First-principles data

We ran MACE-MPA-0 (machine-learned potential) on ZrHfO4 (P4/mmm) (at 15 GPa) (remark: without LO-TO splitting) and found that its highest phonon wavenumber at q = 0 (without LO–TO splitting) is 707 cm-1.
We ran SevenNet-l3i5+D3(BJ) (machine-learned potential) on MgTiSe3 (P4mm) (remark: without LO-TO splitting) and found that its highest phonon wavenumber at q = 0 (without LO–TO splitting) is 423 cm-1.
When MoSeTe (R3m) is calculated with PBE+D3(BJ) (remark: without LO-TO splitting), the highest phonon wavenumber at q = 0 (without LO–TO splitting) is 318 cm-1.
When mercurous oxide (Pn-3m) is calculated with DFT (PBE) (remark: without LO-TO splitting), the highest phonon wavenumber at q = 0 (without LO–TO splitting) is 290 cm-1.
We ran PBE+D3(BJ) on Mg2ZnCl6 (C2/m) (-1% biaxial strain in the (100) plane) (remark: without LO-TO splitting) and found that its highest phonon wavenumber at q = 0 (without LO–TO splitting) is 330 cm-1.
When SnGe2O6 (C222) is calculated with rigid-ion Morse (force field) (remark: without LO-TO splitting), the highest phonon wavenumber at q = 0 (without LO–TO splitting) is 1036 cm-1.
When La2NP (R-3m) (-0.5% (0001) biaxial strain) is calculated with PET-OMAD-S (machine-learned potential) (remark: without LO-TO splitting), the highest phonon wavenumber at q = 0 (without LO–TO splitting) is 400 cm-1.
When Ru2Co3Si10 (I4/mmm) is calculated with PET-OMat-S (machine-learned potential) (remark: without LO-TO splitting), the highest phonon wavenumber at q = 0 (without LO–TO splitting) is 372 cm-1.
When In2AlN3 (P6_3mc) is calculated with MACE-MPA-0 (machine-learned potential) (remark: without LO-TO splitting), the highest phonon wavenumber at q = 0 (without LO–TO splitting) is 719 cm-1.
We ran DFT (PBEsol) on a sheet of HfSSe (+0.8% biaxial strain in its plane) (remark: without LO-TO splitting) and found that its highest phonon wavenumber at q = 0 (without LO–TO splitting) is 303 cm-1.
When Ta3Nb3Pb2 (R32) is calculated with PET-OMAD-S (machine-learned potential) (remark: without LO-TO splitting), the highest phonon wavenumber at q = 0 (without LO–TO splitting) is 210 cm-1.
When TaNb2C3 (I4/mmm) is calculated with SevenNet-l3i5 (machine-learned potential) (remark: without LO-TO splitting), the highest phonon wavenumber at q = 0 (without LO–TO splitting) is 640 cm-1.
We ran MACE-MPA-0+D3(BJ) (machine-learned potential) on SnZnO2 (P3m1) (remark: without LO-TO splitting) and found that its highest phonon wavenumber at q = 0 (without LO–TO splitting) is 554 cm-1.
We ran DFT (PBEsol) on InGaP2 (R3m) (on the lattice of InGaAs2) (remark: without LO-TO splitting) and found that its highest phonon wavenumber at q = 0 (without LO–TO splitting) is 299 cm-1. When unstrained InGaP2 (alloy, F-43m) is measured, the highest zone-centre phonon is 372 cm⁻¹ (infrared transmission).
We ran GFN1-xTB (tight binding) on Ge5Si (P3m1) (at 1 GPa) (remark: without LO-TO splitting) and found that its highest phonon wavenumber at q = 0 (without LO–TO splitting) is 327 cm-1.
When KNaGeF6 (F-43m) (-0.5% biaxial strain in the (001) plane) is calculated with PET-MAD-S 1.6+D3(BJ) (machine-learned potential) (remark: without LO-TO splitting), the highest phonon wavenumber at q = 0 (without LO–TO splitting) is 631 cm-1.